FeBi2F8 (C2/m), (001)-plane biaxial strain: +0.5% by r²SCAN0 -> largest spin moment on one atom 3.628 μB
RbFeF6 (R-3m), UUD spin structure by LDA+U -> largest spin moment on one atom 2.496 μB, energy relative to the parallel start -0.914 meV per Fe atom
KNaMnH6 (P42/mmc) by r²SCAN -> largest spin moment on one atom 2.413 μB
Ag2CuF4 (Cmce), -0.5% biaxial strain in the (001) plane by SCAN -> largest spin moment on one atom 0.741 μB
Ba2CoZnO2S2 (P3m1), (0001)-plane biaxial strain: +3.6% by LDA+U -> largest spin moment on one atom 2.615 μB
MgMnMo2O8 (P2), (010)-plane biaxial strain: -0.5% by mBJ -> largest spin moment on one atom 4.436 μB
GdOCl (P4/nmm) by GGA-PBEsol -> largest spin moment on one atom 6.780 μB
Fe3GaZn2 (P4/mmm) by HSE -> largest spin moment on one atom 3.150 μB
CaMnO2 (Pmmn), at 2 GPa by GGA-PBEsol -> largest spin moment on one atom 4.255 μB
W3VSe8 (P-6m2), -1.6% biaxial strain in the (10-10) plane by HSE06+D3(BJ) -> largest spin moment on one atom 1.255 μB
NdCuSn3 (I4mm) by rMS-RPBEl (remark: not the ground state) -> largest spin moment on one atom 3.230 μB
Mg2CuHg3O6 (C2/m) by HSE -> largest spin moment on one atom 0.799 μB
PtCo3Ga4 (R3), ferromagnetically ordered by HSE -> largest spin moment on one atom 1.506 μB
CuV2O6 (copper(II) metavanadate) (P-1), uniaxial [001] strain of +2% by HISS -> largest spin moment on one atom 0.801 μB [lab value: unstrained CuV2O6 (triclinic, P-1): ordered moment = 0.7 μB (for Cu, 0 K, powder neutron diffraction with NMR extrapolation)]
FePd4Au (Pmmm), ++−− spin pattern by LDA -> largest spin moment on one atom 3.053 μB, energy relative to the parallel start 63.22 meV per Fe atom
InCrGaF6 (C2) by rMS-RPBEl -> largest spin moment on one atom 3.762 μB
TiTe2 (titanium(IV) telluride) (Pa-3) by HSE06+D3(BJ) -> largest spin moment on one atom 1.457 μB
MgVSe2 (C2/m) by WC+U -> largest spin moment on one atom 2.428 μB
CdMnSSe (Pmm2), alternating spin-up and spin-down (110) planes by GGA-PBEsol -> largest spin moment on one atom 3.988 μB, energy relative to the ferromagnetic start -263.1 meV per Mn atom
Li2MnCl4 (I-42m), (001)-plane biaxial strain: +0.8% by GGA-PBEsol -> largest spin moment on one atom 4.331 μB, magnetocrystalline anisotropy (positive for an easy axis) -0.002 meV/atom, magnetocrystalline anisotropy per volume (positive for an easy axis) -0.016 MJ/m³, orbital moment of the most magnetic element 0.003 μB, energy relative to the unstrained cell 0.016 meV/atom, mean in-plane stress, positive in tension 0.074 GPa
FeHgO (C2/m), spins ferromagnetic by HSE -> largest spin moment on one atom 3.503 μB
Sr2CoZnO2Se2 (P3m1) by LDA -> largest spin moment on one atom 2.214 μB
BaCuCrF6 (C2) by MGGAC -> largest spin moment on one atom 2.873 μB
C20H12N4NiS8 (P-1), under 4 GPa pressure by HISS -> largest spin moment on one atom 0.144 μB
RuYF6 (R-3m), constrained to the RuAuF6 lattice by HSE -> largest spin moment on one atom 0.879 μB
TaMnSe5 (P21/m), uniaxial [010] strain of -0.75% by HSE12s (remark: not the ground state) -> largest spin moment on one atom 4.237 μB
RbCrSe2O8 (P-3), ferromagnetic alignment by r²SCAN -> largest spin moment on one atom 2.832 μB
CrRh2Se4 (C2/m), spin spiral with a rotation angle of 120° by LDA -> largest spin moment on one atom 2.333 μB
Rb2NaHoF6 (I4/m) by HSE -> largest spin moment on one atom 3.928 μB
Zr2Ti2CrN5 (Cm), spins up-up-down by HSE -> largest spin moment on one atom 2.350 μB
MoF5 (molybdenum(V) fluoride) (C2/m) by rev-vdW-DF2 -> largest spin moment on one atom 0.815 μB
SrFeBi2O6 (R3), uniaxial [0001] strain of +1% by MS1 -> largest spin moment on one atom 4.044 μB